{"formula": "ScCa2BiO6", "sg": "R3", "xc": "SevenNet-0 (machine-learned potential)", "remark": "without LO-TO splitting", "top zone-centre optical mode [1/cm]": 617}
{"formula": "Mg3Zr2", "sg": "R-3m", "case": "+3% biaxial strain in the (0001) plane, other dimensions held", "xc": "PET-MAD-S 1.6 (machine-learned potential)", "remark": "without LO-TO splitting", "top zone-centre optical mode [1/cm]": 230}
{"formula": "Mg2In2O5", "sg": "R3m", "case": "+3% uniaxial strain along [0001], other dimensions held", "xc": "PBEsol", "remark": "without LO-TO splitting", "top zone-centre optical mode [1/cm]": 662}
{"formula": "FeTaF6", "sg": "Fm-3m", "case": "-1% uniaxial strain along [001]", "xc": "PBEsol", "remark": "without LO-TO splitting", "top zone-centre optical mode [1/cm]": 587}
{"formula": "LiInSSe", "sg": "I212121", "xc": "PBEsol", "remark": "without LO-TO splitting", "top zone-centre optical mode [1/cm]": 365}
{"formula": "CuAl2-type FeGe2", "xc": "PBEsol", "remark": "without LO-TO splitting", "top zone-centre optical mode [1/cm]": 309}
{"formula": "CdI2-type VI2", "sg": "P-3m1", "case": "+1.5% uniaxial strain along [1-100]", "xc": "MACE-MPA-0+D3(BJ) (machine-learned potential)", "remark": "without LO-TO splitting", "top zone-centre optical mode [1/cm]": 212}
{"formula": "NiGe2", "sg": "Pnnm", "xc": "HSE06", "remark": "without LO-TO splitting", "top zone-centre optical mode [1/cm]": 276}
{"formula": "TiCuAl2", "sg": "Imm2", "case": "on the lattice of CoCuAl2", "xc": "HSEsol", "remark": "without LO-TO splitting", "top zone-centre optical mode [1/cm]": 528}
{"formula": "Ga3BP3Sb", "sg": "Amm2", "xc": "HSE06", "remark": "without LO-TO splitting", "top zone-centre optical mode [1/cm]": 534}
{"formula": "PbMgSnS3", "sg": "Imm2", "xc": "AM05", "remark": "without LO-TO splitting", "top zone-centre optical mode [1/cm]": 253}
{"formula": "wurtzite ZnS", "sg": "P6_3mc", "xc": "PBEsol", "remark": "without LO-TO splitting", "top zone-centre optical mode [1/cm]": 337, "observed": "ZnS (F-43m): highest zone-centre phonon = 276.9 cm⁻¹ (inelastic neutron scattering at room temperature)"}
{"formula": "B31 NiSi", "case": "+1% uniaxial strain along [100]", "xc": "HSE06", "remark": "without LO-TO splitting", "top zone-centre optical mode [1/cm]": 425, "observed": "NiSi (Pnma): highest zone-centre phonon = 398 cm⁻¹ (film, Raman scattering at room temperature)"}
{"formula": "Nb2V3Fe", "sg": "R-3m", "xc": "r2SCAN", "remark": "without LO-TO splitting", "top zone-centre optical mode [1/cm]": 408}
{"formula": "Ti3NbCN3", "sg": "Pmm2", "xc": "SevenNet-l3i5 (machine-learned potential)", "remark": "without LO-TO splitting", "top zone-centre optical mode [1/cm]": 651}
{"formula": "CdI2-type HfS2", "case": "+3% shear strain between [1-100] and [11-20]", "xc": "rVV10", "remark": "without LO-TO splitting", "top zone-centre optical mode [1/cm]": 323, "observed": "unstrained HfS2 (P-3m1): highest zone-centre phonon = 336 cm⁻¹ (single crystal, Raman scattering)"}
{"formula": "Be2Mg2Se3Te", "sg": "R3m", "case": "-1% uniaxial strain along [1-100]", "xc": "r2SCAN", "remark": "without LO-TO splitting", "top zone-centre optical mode [1/cm]": 550}
{"formula": "Pb3Si2", "sg": "R-3m", "xc": "PBEsol", "remark": "without LO-TO splitting", "top zone-centre optical mode [1/cm]": 418}
{"formula": "CaAl2B2O7", "sg": "R32", "xc": "r2SCAN", "remark": "without LO-TO splitting", "top zone-centre optical mode [1/cm]": 1276}
{"formula": "scheelite LuVO4", "case": "+3% shear strain between [100] and [001]", "xc": "r2SCAN", "remark": "without LO-TO splitting", "top zone-centre optical mode [1/cm]": 844, "observed": "unstrained LuVO4 (I41/a): highest zone-centre phonon = 830 cm⁻¹ (Raman)"}
{"formula": "YHBrI", "sg": "P6_3mc", "xc": "vdW-DF", "remark": "without LO-TO splitting", "top zone-centre optical mode [1/cm]": 933}
{"formula": "L12 NiAu3", "sg": "Pm-3m", "xc": "MACE-MPA-0 (machine-learned potential)", "remark": "without LO-TO splitting", "top zone-centre optical mode [1/cm]": 151}
{"formula": "Ni3AgN", "sg": "Pm-3m", "case": "+1.5% biaxial strain in the (001) plane", "xc": "r2SCAN", "remark": "without LO-TO splitting", "top zone-centre optical mode [1/cm]": 580}
{"formula": "α-SeO2", "xc": "MACE-MPA-0+D3(BJ) (machine-learned potential)", "remark": "without LO-TO splitting", "top zone-centre optical mode [1/cm]": 855}
{"formula": "Cu3In2Ge", "sg": "P6/mmm", "xc": "PBEsol", "remark": "without LO-TO splitting", "top zone-centre optical mode [1/cm]": 238}
{"formula": "ordered Mg0.2Zn0.8O", "sg": "I-4m2", "xc": "PBEsol", "remark": "without LO-TO splitting", "top zone-centre optical mode [1/cm]": 602}
{"formula": "ScNiF6", "sg": "R-3", "case": "at 1.5 GPa", "xc": "PBEsol", "remark": "doubtful; without LO-TO splitting", "top zone-centre optical mode [1/cm]": 607}
{"formula": "AgMn2GaSe4", "sg": "I-42m", "case": "on the lattice of AgCd2GaSe4", "xc": "PET-OMat-S+D3(BJ) (machine-learned potential)", "remark": "without LO-TO splitting", "top zone-centre optical mode [1/cm]": 213}
{"formula": "SrCoO6Br", "sg": "P312", "case": "-0.5% uniaxial strain along [0001]", "xc": "r2SCAN", "remark": "without LO-TO splitting", "top zone-centre optical mode [1/cm]": 714}
{"formula": "Heusler TiRu2Sn", "sg": "Fm-3m", "xc": "r2SCAN", "remark": "without LO-TO splitting", "top zone-centre optical mode [1/cm]": 231}
{"formula": "NiPdIn4", "sg": "P4/mmm", "xc": "PET-OMat-S (machine-learned potential)", "remark": "without LO-TO splitting", "top zone-centre optical mode [1/cm]": 171}
{"formula": "TlZnRhI6", "sg": "P312", "case": "on the lattice of TlCdRhI6", "xc": "PET-MAD-S 1.6 (machine-learned potential)", "remark": "without LO-TO splitting", "top zone-centre optical mode [1/cm]": 189}